compound & symmetry & functional & remark & ΔE$_{f}$ [eV per atom] & experimental value \\
\hline
KPb$_{2}$Cl$_{5}$ & P2$_{1}$/c, monoclinic & r2SCAN+rVV10, corrected for spin-orbit coupling & it relaxed far from the starting structure & -1.6 & - \\
ZrW2O8 & P213 & PBE & - & -2.5 & - \\
TlBiTe$_{2}$ & R$\bar{3}$m, rhombohedral & r2SCANh & - & -0.4 & - \\
Tl$_{4}$PbTe$_{3}$ & I4/mcm, tetragonal & MS2 & - & -0.3 & - \\
H$_{3}$PO$_{4}$ & P2$_{1}$/c, monoclinic & vdW-DF2 & - & -1.5 & formation enthalpy -1280 kJ/mol (298 K, thermochemical tables) \\
3R-CuInO$_{2}$ & - & revPBE+D3 & - & -1.0 & - \\
Sr$_{2}$CuO$_{2}$Br$_{2}$ & I4/mmm, tetragonal & r2SCAN0 & - & -2.3 & - \\
Pd$_{3}$P$_{2}$S$_{8}$ & P$\bar{3}$m1, trigonal & LDA & - & -0.3 & - \\
chalcopyrite CdGeAs$_{2}$ & - & BLYP & - & -0.1 & formation enthalpy -64.8 kJ/mol \\
CaFeSi$_{2}$O$_{6}$ & C2/c, monoclinic & PBEsol & - & -2.6 & formation enthalpy -2839 kJ/mol (clinohedenbergite, 298 K, assessed, adjusted to phase-equilibrium data) \\
rutile CrO$_{2}$ & P4$_{2}$/mnm, tetragonal & B3LYP & - & -2.1 & formation enthalpy -599 kJ/mol (298 K, thermochemical tables) \\
wulfenite (PbMoO4) & I41/a & MS2 & - & -1.8 & formation enthalpy -249.9 kcal/mol (298 K) \\
Na3As-type Na$_{3}$Sb & - & r²SCAN & - & -0.6 & formation enthalpy -200 kJ/mol, or -0.53 eV/atom (298 K, thermochemical tables) \\
KBO2 & R-3c & vdW-DF-cx & - & -2.4 & formation enthalpy -994.96 kJ/mol (298 K) \\
FeB-type TiSi & - & PET-OMat (a learned potential that was trained on PBE), at its own relaxed structure and not DFT's & - & -0.8 & formation enthalpy -164.6 kJ/mol, or -0.853 eV/atom (298 K) \\
chalcopyrite TlCuSe$_{2}$ & - & MS2 & - & -0.2 & formation enthalpy -97.91 kJ/mol (298 K, EMF) \\
Ba$_{4}$B$_{11}$O$_{20}$F & Cmc2$_{1}$, orthorhombic & vdW-DF2 & - & -2.9 & - \\
orthorhombic As$_{2}$O$_{5}$ & - & vdW-DF3-opt2 & - & -1.2 & formation enthalpy -221.1 kcal/mol (298 K) \\
Yb$_{2}$Ni$_{12}$P$_{7}$ & P$\bar{6}$, hexagonal & LDA & - & -0.9 & - \\
h-TbInO$_{3}$ & - & rev-vdW-DF2 & - & -2.7 & - \\
RbCu$_{2}$VS$_{4}$ & Ama2, orthorhombic & rVV10 & - & -0.9 & - \\
rock-salt CoO & - & rev-vdW-DF2 & - & -0.7 & formation enthalpy -237.7 kJ/mol (298 K, Kubaschewski thermochemical tables) \\
RhSi & P2$_{1}$/c, monoclinic & PBEsol & - & -0.9 & RhSi (P213): formation enthalpy -122.17 kJ/mol \\
argyrodite-type Ag$_{7}$AsS$_{6}$ & - & PBE & - & -0.1 & formation enthalpy -201.9 kJ/mol (powder, 298 K, EMF with solid electrolyte) \\
rhombohedral Sb$_{2}$Te$_{3}$ & R$\bar{3}$m, rhombohedral & PBE0 & - & -0.1 & formation enthalpy -56.5 kJ/mol (rhombohedral, 298 K) \\
alpha-GeTe & R3m & vdW-DF3-opt2 & - & -0.1 & formation enthalpy -33.4 kJ/mol (298 K) \\
beta-LiAl & - & LAK & - & -0.2 & formation enthalpy -48.1 kJ/mol (298 K) \\
V2C & Pbcn & optB88-vdW & - & -0.5 & V2C (β, hexagonal, P63/mmc): formation enthalpy -147.4 kJ/mol (298 K) \\
Be4Si2O7(OH)2 & Cmc21 & PBEsol & - & -2.5 & - \\
orthorhombic ZnSb & - & vdW-DF2 & - & -0.1 & formation enthalpy -3.6 kcal/mol (298 K) \\
LaIr3 & R-3m & r2SCAN+D3 & - & -0.6 & - \\
wurtzite-stannite Cu$_{2}$MgSiS$_{4}$ & - & r²SCAN & - & -0.9 & - \\